Simulation summary

- zirconium beryllium silicide ZrBeSi (space group P6₃/mmc): r2SCAN meta-GGA resistivity ρ at 300 K 14.5 μΩ·cm
- CaF2 (space group Pnma): HSE06 hybrid DFT (remark: without LO-TO splitting) ω_max(Γ) 420 cm-1 [observed: CaF2 (fluorite, Fm-3m): highest zone-centre phonon = 323 cm⁻¹ (single crystal, 300 K, Raman spectroscopy)]
- ThOTe (space group P4/nmm): r2SCAN meta-GGA formation enthalpy -2.90 eV/atom
- thallium titanium sulfide Tl₄TiS₄ (space group P1̄): r2SCAN+rVV10 bulk modulus B0 22 GPa
- LiNH₂ (space group Pnma): r2SCAN+D3 formation enthalpy -0.55 eV/atom [observed: LiNH2 (I-4): formation enthalpy = -179.5 kJ/mol, or -0.4651 eV/atom (powder, 298.15 K, National Bureau of Standards selected thermochemical value)]
- LiNbO3-type TiZnO₃: r2SCAN meta-GGA mass per unit volume 5.22 g/cm^3, ΔE vs. competing phases 35 meV per atom, E_coh per atom 5.56 eV/atom [observed: TiZnO3 (R-3): density = 5.12 g/cm³ (298 K)]
- magnesium beryllium sulfide MgBe₄S₅ (space group C2): HSE06 hybrid DFT calculated minimum direct band gap 4.12 eV
- barium cadmium oxide BaCdO₂ (space group Pnma): r2SCAN meta-GGA mass per unit volume 6.91 g/cm^3, ΔE vs. competing phases -41 meV per atom, E_coh per atom 4.25 eV/atom
- Sr3GeO (space group Pnma): r2SCAN+rVV10 net spin moment 0.00 μB/atom
- La₃SiCl₃ (space group Pm3̄m): r2SCAN+rVV10 mean atomic volume 29.8 Å³ per atom
- intermetallic Fe₂RuAl (space group F4̄3m), compare: mixture: DFT-LDA LDA equilibrium volume 11.62 Å³ per atom, LDA-calculated formation enthalpy ΔHf at 0 K -0.120 eV/atom, maximum atomic moment m_max within the LDA 2.28 μB
- magnesium aluminum germanide MgAlGe (space group P4/nmm), wavelength: 250, thickness: 10: GGA-PBEsol minimum plasma energy over polarizations 5.33 eV, ratio of the second-largest to the largest principal plasma energy 1, reflectivity at 250 nm 81 %, quasi-static Q_LSPR (−ε1/ε2) at 250 nm 2.60, CIE 1976 lightness (L*) 82, a* -5
- YScSn (space group Pnma): r2SCAN meta-GGA mean atomic volume 26.6 Å³ per atom
- HgCd (space group P4/mmm): r2SCAN+rVV10 net spin moment 0.00 μB/atom
- FeAlO2(OH)2 (space group Pm): r2SCAN+rVV10 net spin moment 0.00 μB/atom
- rhodium iridium oxide RhIrO₄ (space group Cmmm): r2SCAN meta-GGA (remark: the magnetic order is undecided) maximum magnetic moment on an individual atom 0.16 μB, magnetization 0.08 T, magnitude of the spin polarization at the Fermi level 27 %